hexagonal ZnTe (P6_3mc) by DFT-PBE => volume 29.4 Å³ per atom [measured: volume = 27.59 Å³/atom (diffraction)]
GaAlSb2 (Pmc2_1), shear strain of +3.6% between the [100] and [010] directions by DFT-PBE => calculated energy gap 0.24 eV
W2Mo2S5Se3, 2D form by GFN1-xTB (tight binding) (remark: doubtful) => reciprocal of the direction-averaged inverse hole effective mass 1.511 m_e
Ti4CoAlN2 (P-6m2), uniaxial [0001] strain of +1.5% by DFT (r2SCAN) => a-axis lattice constant 2.942 Å, c-axis lattice parameter 13.25 Å, mass density 5.105 g/cc, mean nearest-neighbour distance 2.239 Å, shortest Ti–neighbor distance in the first coordination shell 2.077 Å, longest Ti–X distance (X = first-shell neighbor) 2.096 Å
TaW2Si6 (C222) by PET-OMat-S (machine-learned potential) (remark: without LO-TO splitting) => ω_max(Γ) 421 cm^-1
SiO2 (C2/c), +0.8% uniaxial strain along [001] by DFT-PBEsol => volume 15.2 Å³ per atom [measured: unstrained SiO2 (C2/c): volume = 17.22 Å³/atom (diffraction)]
cubic BaZrO3, uniaxial [111] strain of +0.8% by PBE0@PBE => calculated min. direct gap 5.971 eV [measured: unstrained BaZrO3 (cubic perovskite, Pm-3m): smallest direct gap = 4.89 eV (UV-visible transmittance)]
Hf3V3Al6C10 (P-3m1) by DFT-PBEsol => density of electronic states g(E) within roughly 0.4 eV on either side of the Fermi level 0.230 states/eV per atom
4H-SiC (P6_3mc), P63mc starting geometry (form 1) by r2SCAN+D3(BJ) => volume 10.3 Å³ per atom [measured: SiC (24-layer polytype, R3m): volume = 10.37 Å³/atom (diffraction)]
HfCrN2 (P-6m2), in the HfTiN2 lattice by DFT-PBEsol => lowest zone-center optical phonon frequency (negative if imaginary) -179.8 cm^-1
w-BN by HSE06@PBE => calculated energy gap 6.59 eV [measured: BN (hexagonal, P63/mmc): band gap = 6.4 eV (approximate)]
Ga5AlAs6 (P3m1), +2.4% biaxial strain in the (0001) plane by DFT-PBEsol => strain energy per atom 12.07 meV per atom, avg. in-plane stress (+ = tension) 3.478 GPa
NaLiSe2 (P-6m2) by DFT (r2SCAN) => ΔHf -0.98 eV per atom
ScAlN2 (R-3m) by DFT-PBEsol => static dielectric constant ε0 31.4
CdTiCl6, 2D form by DFT-PBE (remark: without LO-TO splitting) => ω_max(Γ) 362 cm^-1
Sn2Ge3Si3 (P3m1) by DFT-PBEsol (remark: doubtful: it includes the strain energy of another functional's geometry) => ΔHf 0.10 eV per atom
Ba3ZrOsO7 (I4mm) by SevenNet-0 (machine-learned potential) => VRH shear modulus G 47.67 GPa, Hill Young's modulus EH 124.7 GPa, elastic stiffness c11 183.3 GPa, elastic stiffness c12 66.28 GPa, elastic stiffness c13 71.83 GPa, elastic stiffness c33 190.7 GPa
Ni2Ge (Pnma), -1.5% biaxial strain in the (001) plane by PET-MAD-S 1.6 (machine-learned potential) => strain energy per atom 3.302 meV per atom, avg. in-plane stress (+ = tension) -3.140 GPa
B2 TiPt by DFT (LDA) => volume 15.1 Å³ per atom [measured: volume = 16.26 Å³/atom (diffraction)]
Pb2SnTiO6 (P21/c) by SevenNet-0+D3(BJ) (machine-learned potential) (remark: without LO-TO splitting) => ω_max(Γ) 746 cm^-1
cubic K2PtBr6, shear strain of +2.4% between the [110] and [001] directions by TASK => effective mass of electrons 0.60 m_e
NiAl2O4 spinel by rigid-ion Morse (force field) => volume 9.4 Å³ per atom
Cs6S2ICl (P-6m2) by DFT (LDA) => ΔHf -1.32 eV per atom
Pb2ZrTiO6 (Pmm2) by DFT (r2SCAN) (remark: doubtful: it includes the strain energy of another functional's geometry) => ΔHf -2.66 eV per atom
Y2PF3 (Cmmm), at p = 2 GPa by DFT (r2SCAN) (remark: doubtful: two programs disagree under PBEsol) => lowest zone-center optical phonon frequency (negative if imaginary) -57.58 cm^-1
YTaAg3Ga3 (P-4m2) by MS2 (remark: doubtful) => density of electronic states g(E) within roughly 0.2 eV on either side of the Fermi level 0.470 states/eV per atom
Co3Nb4O12F2 (R-3m) by DFT (r2SCAN) => calculated k-mesh bandgap (can be wider than the actual bandgap, values under 0.1 eV given as 0) 1.84 eV
Al4O4TeSe (Cmmm) by DFT-PBE => density of electronic states g(E) within roughly 0.2 eV on either side of the Fermi level 0.130 states/eV per atom
Sb2Se3, 2D form, biaxially strained in plane by +2% by PBEsol+D3 => electron affinity χ 4.52 eV
VN (P6_3mc), at p = 9 GPa by DFT (LDA) (remark: doubtful: it includes the strain energy of another functional's geometry) => enthalpy relative to the rock-salt phase 390.5 meV per atom
WMo (Cmmm) by EAM (force field) => energy per atom referenced to the P4/mmm structure 2.87 meV per atom
SnReS4 (P3m1), at p = 0.5 GPa by rev-vdW-DF2 => a-axis lattice constant 3.519 Å, c-axis lattice parameter 11.33 Å, mass density 5.918 g/cc, mean nearest-neighbour distance 2.488 Å, shortest Re–neighbor distance in the first coordination shell 2.428 Å, longest Re–X distance (X = first-shell neighbor) 2.431 Å